First-principles data

We ran PBE+D3(BJ) on germanium(II) fluoride (GeF₂) (space group No. 62) (+1.5% biaxial strain in the (001) plane) and found that its mean atomic volume is 16.7 A^3/atom. Experimentally, unstrained GeF2 (P212121) has a volume of 16.73 Å³/atom (diffraction).
When Al3Ni2 (space group R-3m) (+2% uniaxial strain along [0001]) is calculated with r2SCAN meta-GGA, the density of states N(E) averaged over approximately E_F ± 0.2 eV is 0.624 states/eV per atom.
We ran DFT (PBEsol) on paraelectric lithium metatantalate and found that its D_calc is 7.443 g cm⁻³, its average distance from each atom to its closest neighbor is 1.968 angstrom, its a-axis lattice constant is 5.172 angstrom and its average nearest-neighbor distance at the 6-coordinate Ta site is 1.976 angstrom. Experimentally, it has a = 5.22, c = 13.763 Å (trigonal). Experimentally, LiTaO3 (trigonal, R3c) has a density of 7.45 g/cm³ (single crystal, 298 K).
When Hf₃P₂S₃ (space group No. 189) (+1% biaxial strain in the (0001) plane, other dimensions held) is calculated with DFT (PBE) (remark: doubtful), the total energy per atom referenced to zero strain is 3.614 meV atom⁻¹.